Calculated properties

formula  symmetry  case  theory  calculated band-gap energy [eV]  observed
Bi$_7$CoAl$_4$O$_{18}$  P1  -  r2SCAN+rVV10  1.32  -
Ta$_5$W$_2$Fe$_6$  R$\bar{3}$m  -  DFT-r2SCAN  0.00  -
Rb3AsSe4  Pnma  start: r²SCAN  GW (G0W0@r2SCAN)  3.21  -
Ba$_3$Ti$_2$O$_7$  Fmm2  -  DFT-HSE06  3.87  -
BiGa$_3$O$_6$  P2$_1$/c  without spin polarization  r2SCAN+rVV10  3.35  -
MgScAlO4  R3m  -  DFT-HSE06  6.11  -
K$_2$BaGd$_2$O$_5$  R3m  -  DFT-HSE06  4.31  -
Cr$_2$(CN$_2$)$_3$  R$\bar{3}$c  -  DFT-r2SCAN  1.85  -
HBO2  P212121  -  DFT-HSE06  8.97  -
MgCdTeSe  R3m  -  DFT-HSE06  1.83  -
Mg$_3$SbN  Pm$\bar{3}$m  -  DFT-HSE06  1.41  Mg3SbN (Pm-3m): smallest direct gap = 1.3 eV (film, 295 K, optical absorption onset)
BaLaMnF$_7$  P2$_1$  -  r2SCAN+U  4.09  -
Ca$_3$Hf$_2$O$_7$  Cmc2$_1$  -  DFT-HSE06  6.16  -
Mn$_3$GaN  Pm$\bar{3}$m  -  DFT-r2SCAN  0.00  -
Sr$_4$SnO$_5$  P1  -  DFT-r2SCAN  2.51  -
Na$_2$Se$_2$O$_7$  Fdd2  -  DFT-HSE06  5.42  -
Cs10Sn4Te3  I-42m  -  DFT-HSE06  1.81  -
LiMoCo$_2$B$_8$  Amm2  -  DFT-r2SCAN  0.00  -
Mg$_5$P$_3$I  Pmma  -  DFT-r2SCAN  1.93  -
NaLiLu$_2$(NO$_3$)$_8$  P1  -  HSEsol  5.36  -
AgZnGaSe$_3$  Cm  -  DFT-HSE06  1.14  -
BaCaPd$_2$O$_5$  P2$_1$  -  DFT-r2SCAN  0.60  -
Mo$_3$B$_4$O$_{15}$  Pm  -  DFT-HSE06  3.61  -
NaLi$_3$Sr$_2$S$_4$  P3m1  -  r2SCAN+rVV10  3.60  -
CaGeP2  I-42d  -  DFT-HSE06  1.43  -
RbCd$_2$MnO$_4$(OH)$_4$  P$\bar{1}$  -  DFT-HSE06  1.51  -
Ni$_2$Cu$_3$Bi$_3$  P3  -  r2SCAN+rVV10  0.00  -
NaCaP  P4/nmm  -  DFT-HSE06  2.08  -
LiCu$_3$Mn$_5$O$_{12}$  I2$_1$2$_1$2$_1$  -  DFT-HSE06  0.89  -
CuNiF8  C2/m  -  DFT-HSE06  0.00  -
KCuMoS$_4$  I$\bar{4}$  -  DFT-HSE06  1.88  -
CuSiO$_3$  Pmma  -  DFT-HSE06  4.57  CuSiO3 (dehydrated dioptase, R-3): band gap = 3.52 eV (powder, 300 K, UV-VIS reflectance)